[r²SCAN] rhombohedral Ta2W4Mo (R-3m, #166), -1.2% uniaxial strain along [0001]: near-Fermi-level density of states (DOS, window half-width ≈ 0.2 eV) = 0.378 states/eV per atom, strain energy = 1.881 meV atom⁻¹, stress along the uniaxial loading direction (positive for tension) = -3.135 GPa
[LDA] cubic TiReCo4 (F-43m, #216): magnetic moment = 0.39 Bohr magnetons per atom
[HSE] Co3Pt2Fe3 (R-3m): near-Fermi-level density of states (DOS, window half-width ≈ 0.2 eV) = 0.358 states/eV per atom, spin polarization near E_F = -38.45 %, maximum local spin moment = 3.453 Bohr magnetons
[rVV10] Zr2I5F (Amm2): near-Fermi-level density of states (DOS, window half-width ≈ 0.2 eV) = 0.240 states/eV per atom, G_Hill = 8.33 GPa, Young's modulus (Voigt–Reuss–Hill average) = 20.99 GPa, Poisson's ratio (Hill) = 0.260
[SCAN] tetragonal KGaPbS4 (I-4, #82): average electron effective mass = 0.76 mₑ
[vdW-DF2] tetragonal Cs3CrO8 (I-42m, #121) (remark: doubtful): directionally averaged hole effective mass (harmonic mean) = 5.878 mₑ
[WC] ScNbO4 (P-4m2): calculated energy band gap = 1.86 eV [expt.: ScNbO4 (monoclinic wolframite-type, P2/c): band gap = 4.8 eV (powder, UV-vis diffuse reflectance)]
[r²SCAN] tetragonal Tl2TeCl4Br2 (I4/mmm, #139), on the lattice of Cs2TeCl4Br2: calculated E_g (direct) = 2.792 eV
[rMS-RPBEl] monoclinic ordered W0.5Mo0.5S0.5Te1.25Se0.25 (Cm, #8), +3% biaxial strain in the (001) plane, other dimensions held: calculated energy band gap = 0.66 eV
[r²SCAN] monoclinic ZnSb2O6 (C2/m, #12): average electron effective mass = 0.25 mₑ
[HSE06+D3] monoclinic C6H7N3OS (P2_1/c, #14): unit cell dimension a = 11.56 Å, unit-cell parameter b = 5.436 Å, c lattice constant = 12.23 Å, density = 1.477 g/cm3, average nearest-neighbor distance = 1.145 Å, conventional unit cell angle β = 98.44 degrees
[r2SCAN+D3(BJ)] hexagonal ZnSiN2 (P-6m2, #187): near-Fermi-level density of states (DOS, window half-width ≈ 0.2 eV) = 0.256 states/eV per atom, mean magnitude of the group velocity on the Fermi surface = 5.214 10⁵ m/s